Simulation summary

MgSnGe₂Sb₄ (No. 8), +1.5% axial strain in the [010] direction
functional: r2SCAN
density of states within about 0.2 eV of the Fermi level: 0.347 states/eV per atom
uniaxial stress, positive in tension: 0.916 GPa

LiAsO₂ (lithium metaarsenite) (No. 156)
functional: PBE+D3(BJ)
formation energy: -1.4 eV/atom

In4GaAs3N8 (P3m1)
functional: r2SCAN
density of states within about 0.4 eV of the Fermi level: 0.109 states/eV per atom

Zr₃Al (No. 223)
functional: PBEsol
Poisson's ratio (Hill average): 0.297
longitudinal speed of sound in a polycrystal: 5.321 km/s
transverse speed of sound in a polycrystal: 2.862 km/s
elastic Debye temperature: 347.2 K

PbHgSe₂ (No. 156)
functional: LDA
remark: without LO-TO splitting
highest zone-center phonon: 179 cm-1

RhPtO₄ (No. 47)
functional: PBEsol
density of states within about 0.4 eV of the Fermi level: 0.585 states/eV per atom

ordered Sn₀.₂₅Ge₀.₇₅Se₀.₂₅Te₀.₇₅ (No. 8), ε_biax = +2% in the (001) plane
functional: LDA
calculated smallest direct gap: 0.535 eV

ordered Ga₀.₇₅Al₀.₂₅P₀.₅As₀.₅ (No. 8), +1.5% axial strain in the [001] direction
functional: PBEsol
calculated smallest direct gap: 0.832 eV

NbWAl6 (Cmmm)
functional: rSCAN
remark: doubtful: it includes the strain energy of another functional's geometry
formation energy: -0.3 eV/atom

Bi₂Se₃ (bismuth selenide) (No. 62), under 3 GPa
functional: LDA
volume: 25 Å³/atom
observed: Bi2Se3 (Pnma) at ambient pressure: volume = 28.11 Å³/atom (diffraction)

Ag₃Cu₃Sn₂ (No. 160)
functional: PBE
volume: 17 Å³/atom

ordered Sn₀.₂₅Ge₀.₂₅Si₀.₅O₂ (No. 6), ε_biax = -2% in the (010) plane
functional: PBEsol
calculated band gap: 2.2 eV

NaBiTi₂O₆ (sodium bismuth titanate) (No. 146), under 4 GPa
functional: MACE-MPA-0 (machine-learned potential)
volume: 12 Å³/atom

Bi₂Pd (No. 139), -3.6% axial strain in the [110] direction
functional: PBE+D3(BJ)
density of states within about 0.2 eV of the Fermi level: 0.402 states/eV per atom
mean Fermi velocity: 9.020 10⁵ m/s
uniaxial stress, positive in tension: -1.859 GPa

Ta5CrN6 (P-31m)
functional: SevenNet-l3i5 (machine-learned potential)
formation energy: -0.8 eV/atom

ordered Mg₀.₂₅Cd₀.₂₅Zn₀.₅O (No. 38)
functional: LDA
calculated band gap: 0.6 eV